Al2PAs [P3m1, trigonal], (11-20) surface plane, 7.9 Å slab by HSE06 → electron affinity 3.7 eV
MoWS4 [P-6m2] by PBEsol0 → calculated widest gap near the Fermi level 2.111 eV, calculated gap between filled and empty levels 2.111 eV [experiment: MoWS4 (alloy, P63/mmc): band gap 1.4 eV (photoluminescence at ambient conditions)]
Cd3SSeTe [Imm2, orthorhombic], (010) surface plane, 6.6 Å slab by PBEsol → calculated band gap 1.2 eV
BaMgGe [P4/nmm, tetragonal], (100) surface plane, 11.6 Å slab by BLYP (remark: doubtful: it includes the strain energy of another functional's geometry) → surface energy 0.5 J/m²